First-principles data

compound, symmetry, case, measured, functional, result
M′-type NdTaO4, -, -, a = 5.24 Å (on the paper's own axes), PBEsol, unit-cell parameter a 5.208 Å; b-axis length 5.577 Å; c-axis length 5.383 Å; density 8.330 g cm⁻³; nearest-neighbor distance averaged over all atoms 1.997 Å; β (conventional cell) 97.14 degrees
SrSc2HfGe2, I4mm, -, -, PBE, unit-cell parameter a 4.226 Å; c-axis length 16.07 Å; density 5.800 g cm⁻³; nearest-neighbor distance averaged over all atoms 2.926 Å; shortest interatomic distance d_min 2.868 Å
TiNbN2, I4_1/amd, "Ta on the Nb site (Ta_Nb), 25% Ta", -, r2SCAN, unit-cell parameter a 4.331 Å; c-axis length 8.666 Å; average distance from the dopant site to its 6 nearest neighbors 2.157 Å; ΔV/V (per-atom volumes) -0.009 %
Cu3BiS3, P2_12_12_1, "I on the S site (I_S) (site 2 of 3), 1 in 12", -, PBE, unit-cell parameter a 6.987 Å; b-axis length 7.825 Å; c-axis length 10.52 Å; average distance from the dopant site to its 4 nearest neighbors 2.944 Å; ΔV/V (per-atom volumes) 3.197 %
NiB, Cmcm, -, "a = 2.93 Å (oC8, on the paper's own axes), density 7.13 g/cm³ (CrB type)", PBEsol, unit-cell parameter a 2.894 Å; b-axis length 7.306 Å; c-axis length 2.967 Å; density 7.357 g cm⁻³; nearest-neighbor distance averaged over all atoms 1.934 Å; shortest interatomic distance d_min 1.787 Å
AgCuIn4, I422, -, -, PBEsol, unit-cell parameter a 6.739 Å; c-axis length 5.408 Å
HfPtSi2, Pmc2_1, -, -, r2SCAN, unit-cell parameter a 3.274 Å; b-axis length 6.688 Å; c-axis length 6.037 Å
InGaAlP3, P3m1, -, -, PBE, unit-cell parameter a 3.998 Å; c-axis length 9.836 Å; density 3.714 g cm⁻³; nearest-neighbor distance averaged over all atoms 2.412 Å; shortest interatomic distance d_min 2.368 Å